C12H22Au2Cl6F4P2 (C2/m): calculated and measured properties

Volume. Calculations give 12.08 Å³/atom with r²SCAN+rVV10. In the lab it is 12.70 Å³/atom (178 K, diffraction).